GFN1-xTB (tight binding) predicts that Ga2AlP3 (space group P3m1) (-1.2% uniaxial strain along [1-100]) has a volume of 22.0 Å³/atom.
r²SCAN+rVV10 gives CdSnS2 (space group P4mm, no. 99) a volume of 24.5 Å³/atom.
PBEsol predicts that Ni (-0.8% uniaxial strain along [001]) has a volume of 10.4 Å³/atom. When unstrained Ni (Fm-3m) is measured, the volume is 10.94 Å³/atom (293 K, diffraction).
RPBE gives CuCdS2 (space group P-4m2, no. 115) (at 6 GPa) a volume of 20.6 Å³/atom.
MACE-MPA-0 (machine-learned potential) predicts that SiGe5 (space group P3m1) has a volume of 22.8 Å³/atom.
LDA gives AlI (space group C2/m) a volume of 30.0 Å³/atom.
MACE-MPA-0+D3(BJ) (machine-learned potential) predicts that Li2TaNbO6 (space group P4/mmm, no. 123) has a volume of 12.4 Å³/atom.
optB88-vdW gives LiSnBi (space group F-43m, no. 216) a volume of 32.3 Å³/atom.
PBEsol predicts that ZnZrH6 (space group R-3m, no. 166) (at 20 GPa) has a volume of 5.8 Å³/atom.
PBE gives MoAg (space group Cmmm, no. 65) a volume of 16.4 Å³/atom.
PET-OMAD-S (machine-learned potential) gives ZnSiAs2 (space group P3m1, no. 156) a volume of 21.7 Å³/atom.
PBEsol predicts that Ni2MnGa (space group Fm-3m) (+1.5% biaxial strain in the (111) plane) has a volume of 11.9 Å³/atom.
PBEsol predicts that Na3As-type Na3Sb has a volume of 28.8 Å³/atom. Experimentally, Na3Sb (P63/mmc) has a volume of 29.48 Å³/atom (diffraction).
SevenNet-l3i5+D3(BJ) (machine-learned potential) predicts that MgLaScO4 (space group I4mm, no. 107) has a volume of 12.3 Å³/atom.
r2SCAN predicts that Hf2N (space group P42/mnm) (at 4 GPa) has a volume of 15.0 Å³/atom.
PBE gives Ba3TaTi2O9 (space group P4/mmm, no. 123) (-3% uniaxial strain along [100]) a volume of 13.4 Å³/atom.
SevenNet-l3i5 (machine-learned potential) gives KSn4P3O12 (space group R3c, no. 161) (-1.2% biaxial strain in the (0001) plane) (remark: doubtful: this method may have relaxed the cell to another structure than the given one) a volume of 18.2 Å³/atom. When unstrained KSn4P3O12 (R3c) is measured, the volume is 16.74 Å³/atom (293 K, diffraction).
PBE gives HfTi2N3 (space group I4/mmm, no. 139) a volume of 10.4 Å³/atom.
PBEsol predicts that Pb2HfZrO6 (space group Pmm2, no. 25) has a volume of 14.3 Å³/atom.
PET-OMat-S (machine-learned potential) predicts that HfTi4N5 (space group I4/m) (-1.5% biaxial strain in the (100) plane) has a volume of 9.9 Å³/atom.
PBE gives In3Sb2As (space group C222) a volume of 34.1 Å³/atom.
PBE+D3(BJ) gives V2S3Te (space group P3m1, no. 156) a volume of 18.1 Å³/atom.
PET-OMAD-S (machine-learned potential) gives NbAl2 (space group I4/mmm, no. 139) (at 3 GPa) a volume of 15.8 Å³/atom.
r2SCAN predicts that Cu3NbSe2S2 (space group Cmm2, no. 35) has a volume of 21.7 Å³/atom.
PET-OMat-S (machine-learned potential) gives Pb5SSe2Te2 (space group R3m) a volume of 31.5 Å³/atom.
PBE+D3(BJ) predicts that WReS4 (space group P-6m2, no. 187) has a volume of 17.2 Å³/atom.
PET-OMat-S (machine-learned potential) predicts that ZrTiV2Co4Si4 (space group Pm) has a volume of 13.0 Å³/atom.
MACE-MPA-0 (machine-learned potential) gives Fe9Co7 (space group Pm-3m, no. 221) (-1.6% uniaxial strain along [110]) a volume of 11.6 Å³/atom.
PBEsol predicts that SrCd2Sb2 (space group P-3m1, no. 164) has a volume of 29.7 Å³/atom. In experiments on it, the volume is 30.04 Å³/atom (diffraction).
PET-OMAD-S (machine-learned potential) gives NiAuAg6In4 (space group Cm, no. 8) (-1% biaxial strain in the (010) plane) a volume of 17.5 Å³/atom.
PET-OMat-S (machine-learned potential) gives W2MoO9 (space group Cmmm, no. 65) (+3% biaxial strain in the (010) plane) a volume of 16.3 Å³/atom.
MACE-MPA-0 (machine-learned potential) predicts that SbYS3 (space group R3c, no. 161) (at 0.5 GPa) has a volume of 27.7 Å³/atom.